Calculated properties

According to PBEsol, tetragonal Ag₂NiSn (P4/nmm) (+3% equibiaxial strain in (110)) (remark: doubtful) has an energy relative to the unstrained cell of 11.75 meV/atom. According to PBEsol, Si4GeCSn2 (Cm) (+1.5% biaxial strain in the (001) plane) has a volume of 21 Å³/atom. According to r2SCAN, tetragonal ordered GeS₀.₅Se₀.₂₅Te₀.₂₅ (I-4m2) (at 2 GPa) has a volume of 21 Å³/atom. According to PBE+rVV10L, CdPbSSe (R3m) (remark: doubtful) has a mean electron effective mass of 0.25 m_e. At the PBEsol level, Hf4ZrN5 (R-3m) (+1% biaxial strain in the (010) plane) shows a calculated band gap of 0.0 eV. According to PBE, monoclinic ordered Sn₁.₅Ge₀.₅SiN₄ (Pm) (remark: doubtful) has a hole mass (harmonic mean over directions) of 2.449 m_e. At the GW (G₀W₀@PBE) level, zinc-blende GaAs (F-43m) shows a calculated smallest direct gap of 0.998 eV. When it is measured, the band gap is 1.42 eV (zincblende, 298 K). According to r2SCAN, KRuO4 (I41/a) has a net magnetic moment of 0.2 μB/atom. According to LDA, orthorhombic Al₃PAs₂ (C222₁) has a hole mass (harmonic mean over directions) of 0.254 m_e. According to WC, Sn2RuTaO6 (Fm-3m) has a calculated band gap of 0.0 eV. According to revPBE, a sheet of PbSnO2 (remark: doubtful) has an electron affinity of 3.0 eV. According to r2SCAN+rVV10, anhydrite II (calcium sulphate) (+0.5% equibiaxial strain in (100)) has a calculated smallest direct gap of 7.249 eV. According to PBEsol, WSiC2 (Pmn21) (+2.25% biaxial strain in the (010) plane) has a density of states within about 0.2 eV of the Fermi level of 0.451 states/eV per atom, an energy relative to the unstrained cell of 12.79 meV/atom and a mean in-plane stress, positive in tension of 7.972 GPa. At the PBE level, tetragonal BaBiO₂Br (I4mm) shows a calculated smallest direct gap of 2.374 eV. At the PBE level, rhombohedral MgCaO₂ (R-3m) (-2% equibiaxial strain in (11-20)) shows a volume of 12 Å³/atom. At the r2SCAN level, ReSSe (R3m) shows a calculated band gap of 0.0 eV. Experiment gives ReSSe (alloy, P-1) an optical gap of 1.39 eV (exciton peak in optical absorption). According to PET-OMAD-S+D3(BJ) (machine-learned potential), 2H delafossite silver indium oxide (-3% equibiaxial strain in (0001)) has a lowest optical phonon at the zone centre (negative if imaginary) of 20.94 cm⁻¹. At the PBE0 level, YAlN2 (P3m1) shows a calculated band gap of 3.7 eV. According to GW (G₀W₀@PBE), hexagonal ordered W₀.₅Mo₀.₅O₂ (P-6m2) has a calculated smallest direct gap of 2.021 eV. At the PBE level, Fe3PtNi2 (C2/m) (+3% biaxial strain in the (001) plane, other dimensions held) shows a mean distance to the nearest neighbour of 2.553 Å, a shortest distance from Fe to its first shell of neighbours of 2.530 Å and a longest distance from Fe to its first shell of neighbours of 2.688 Å. According to GLLB-SC, w-boron nitride (+2.4% uniaxial deformation along [1-100]) has a hole mass (harmonic mean over directions) of 0.635 m_e. According to r2SCAN, orthorhombic TiTa (Cmmm) has a density of states at the Fermi level of 1.678 states/eV per atom, a mean Fermi velocity of 3.675 10⁵ m/s and an energy relative to the P3m1 structure of -84.62 meV/atom. According to PBE0@PBE, monoclinic AlInGa₄As₆ (Cm) has a calculated band gap of 1.9 eV. According to LDA, monoclinic CaCdZn₄O₆ (Cm) has a calculated smallest direct gap of 0.737 eV.